r2SCAN+rVV10 run on orthorhombic CdGaNO (No. 29) (remark: the crystal is unstable) finished: energy given off on taking up solid Mg = 4.42 eV per Mg atom
r2SCAN+rVV10 with HSE06 band edges run on Fm-3m Au(100) on I4/mmm Ca4Bi2O(001) (remark: this method failed a lab check: a barrier's change between two metals on one substrate) finished: electron barrier = 0.672 eV, hole barrier = 0.251 eV
r2SCAN+rVV10 run on GaAs(110) on a ZnSiAs2(110) substrate finished: work of separation = 1.73 J/m², shortest distance across = 2.38 Å, interface dipole = -0.0738 eV
r2SCAN+rVV10 run on MgBr2(0001) on a ZnO(0001)A substrate finished: work of separation = 0.533 J/m², shortest distance across = 1.94 Å, interface dipole = 0.958 eV
r2SCAN+rVV10 run on Fm-3m Pt(100) on P-421m AgYTe2(001) (remark: this method failed a lab check: work of separation) finished: work of separation = 2.36 J/m²
r2SCAN+rVV10 run on TiN(110)/MoTe2 monolayer junction finished: unrelaxed work of separation = 1.15 J/m², spacing = 2.63 Å, work function of the contact = 3.07 eV, change of vacuum level on adding the sheet = 0.958 eV
r2SCAN+rVV10 run on LiCl(110)/Pt(111) interface (remark: this method failed a lab check: a work of adhesion's change between two substrates) finished: work of separation = 0.660 J/m², work of adhesion (at most twice the metal's surface energy) = 0.663 J/m², contact angle = 133 degrees
HSE06 with r2SCAN's spin-orbit shift run on PbI2 on MoSeTe finished: theoretical lower sheet's gap = 1.59 eV, theoretical upper sheet's gap = 2.54 eV
r2SCAN+rVV10 with HSE06 band edges run on BaGeF6(01-12)/tetragonal BaTiO3(110) heterojunction finished: valence offset (film less substrate) = -3.87 eV, conduction offset (film less substrate) = 1.40 eV
r2SCAN+rVV10 run on Au(100) on an In4Se3(010) substrate (remark: this method failed a lab check: work of separation) finished: work of separation = 0.707 J/m²
r2SCAN+rVV10 run on V3Sb(100) on a TbN(100) substrate finished: shortest distance across = 1.85 Å, interface dipole = 0.962 eV
r2SCAN+rVV10 run on Zn(0001)/MoSSe monolayer (Se side down) junction finished: unrelaxed work of separation = 0.473 J/m², spacing = 3.22 Å, work function of the contact = 4.18 eV, change of vacuum level on adding the sheet = 0.834 eV
r2SCAN+rVV10 run on Mg(10-11) on a TiC(100) substrate finished: work of separation = 2.19 J/m², shortest distance across = 2.16 Å, contact potential = -0.776 eV
r2SCAN+rVV10 with HSE06 band edges run on Fm-3m Au(111) on C2/c SnNb2O6(100) (remark: this method failed a lab check: a barrier's change between two metals on one substrate) finished: electron barrier = 0.913 eV, hole barrier = 1.57 eV
r2SCAN+rVV10 run on bilayer of Li2TeO3 finished: work of separation = 0.281 J/m², shear stiffness = 40.9 GPa/nm, gap between the layers' outermost nuclei = 2.32 Å
r2SCAN+rVV10 with HSE06 band edges run on Fd-3m Si(110) on P-43m Cu3NbS4(110), fit 2 finished: valence offset (film less substrate) = 1.16 eV, conduction offset (film less substrate) = -0.302 eV
r2SCAN with HSE06 band edges run on a-ZrO2/Sb3Si interface (remark: a learned potential made the glass; doubtful) finished: hole barrier = 3.54 eV
r2SCAN+rVV10 run on Im-3m W(100) on Pmn21 Cu2CdSiS4(110) (remark: this method failed a lab check: work of separation) finished: work of separation = 2.73 J/m²
HSE06+SOC run on InAs/GaSb heterostructure, pseudomorphic on AlSb(110) finished: electron barrier from the first layer into the second = 0.880 eV, hole barrier from the first layer into the second = -0.575 eV, theoretical first layer's gap = 0.135 eV, theoretical second layer's gap = 0.441 eV [experiment: the interface of GaSb with InAs: valence band offset 0.51 eV (in size); the interface of InAs with GaSb: conduction band offset 0.88 eV (GaSb's edge is the higher, 300 K)]
r2SCAN+rVV10 run on Pd(111) on a V3Sb(110) substrate, lattice match 2 finished: work of separation = 5.46 J/m², shortest distance across = 2.45 Å, contact potential = 1.43 eV
r2SCAN+rVV10 with HSE06 band edges run on AlN(0001)A/Zn2SnO4(101) [spinel (111)] heterojunction finished: valence offset (film less substrate) = 1.36 eV, conduction offset (film less substrate) = 4.19 eV
r2SCAN+rVV10 run on Ta-ended Ta2N(0001)/Tl(0001) interface finished: work of separation = 2.26 J/m², work of adhesion (at most twice the metal's surface energy) = 0.938 J/m², contact angle = 0 degrees, spacing = 2.51 Å
r2SCAN+rVV10 with HSE06 band edges run on film of hexagonal NbN(10-11) on Sb2S3(100) (remark: this method failed a lab check: a barrier's change between two metals on one substrate) finished: electron barrier = 0.179 eV, hole barrier = 1.61 eV
r2SCAN+rVV10 run on ZrC(100) on an AlInN2(010) [wurtzite (10-10)] substrate (remark: this method failed a lab check: work of separation) finished: work of separation = 1.52 J/m²
r2SCAN+rVV10 run on ZnCl2(010) on a LiRhO2(10-14) substrate finished: work of separation = 0.903 J/m², shortest distance across = 2.00 Å, interface dipole = 1.65 eV
r2SCAN+rVV10 with HSE06 band edges run on Fm-3m LaN(100) on P-4m2 CdZnTe2(100) [zincblende (110)] finished: valence offset (film less substrate) = 0.101 eV, conduction offset (film less substrate) = -0.787 eV
r2SCAN+rVV10 run on I41/amd Sn(110) on P63/mmc Ta3AlC2(0001) finished: work of separation = 3.29 J/m², shortest distance across = 2.86 Å, contact potential = -0.565 eV
r2SCAN+rVV10 run on alarsite (aluminium arsenate) finished: volume = 13.3 Å³ per atom [experiment: volume 13.61 Å³/atom (173 K, diffraction)]
r2SCAN+rVV10 run on LaCuO3(01-12) on a Cu2ZnSnSe4(100) substrate finished: shortest distance across = 1.79 Å, interface dipole = 1.71 eV
r2SCAN+rVV10 run on orthorhombic Al2InP3 (No. 44) finished: formation energy = -0.60 eV per atom
r2SCAN+rVV10 with HSE06 band edges run on Cs2P3(111)/CuInSe2(101) heterojunction finished: valence offset (film less substrate) = 1.04 eV, conduction offset (film less substrate) = 1.68 eV
r2SCAN meta-GGA run on tetragonal Cu3FeS4 (No. 121) finished: density = 4.41 g/cm³, energy above competing phases = 5 meV/atom, cohesive energy = 3.93 eV/atom, states at Fermi level = 0.47 per eV per atom [experiment: Cu3FeS4 (idaite): density 4.2 g/cm³ (specific gravity)]